| Formula | Space group | Case | Method | Remark | Magnetic moment [μB/atom] | lab value |
|---|---|---|---|---|---|---|
| trigonal CoPd | P-3m1 | (10-10) slab, 6.8 Å film | DFT (LDA) | - | 1.0 | - |
| MgGdGa | P-62m | (10-10) surface, 6.3 Å film | DFT-PBEsol | - | 2.5 | - |
| Mn2Fe2Co | C2/m | (100) surface, 17.2 Å film | DFT-PBEsol | - | 1.9 | - |
| monoclinic CrFe4 | C2/m | (1 0 0) slab, 5.7 Å film | DFT-PBEsol | - | 1.8 | - |
| monoclinic FeCoNi | C2/m | - | DFT-PBEsol | - | 1.6 | Fe0.3333Co0.3333Ni0.3333 (alloy, Fm-3m): saturation moment per atom 1.7 μB (5 K, SQUID magnetometry) |
| TiCrN2 | P4/mmm | - | DFT-PBE | - | 0.6 | - |
| alpha-Fe | - | (1 1 0) slab, 9.9 Å film | DFT-PBE | - | 2.3 | - |
| CsCl-type FeRh | - | - | DFT-PBE | - | 2.1 | saturation moment per atom 1.85 μB (CsCl-type, polycrystal, 52.0 at.% Rh; high-temperature ferromagnetic phase, extrapolated to 0 K, magnetization) |
| monoclinic Nb2TiVO8 | Cm | - | hybrid DFT (HSE06) | - | 0.2 | - |
| MoFePt2 | P4/mmm | (110) surface, 5.7 Å film | DFT-PBEsol | - | 0.7 | - |
| Sr2MnO4 | I4/mmm | (001) surface, 18.8 Å film | AM05 | not the ground state | 0.4 | - |
| D022 CrNi3 | - | (1 0 0) slab, 3.5 Å film | revPBE | not the ground state | 0.6 | - |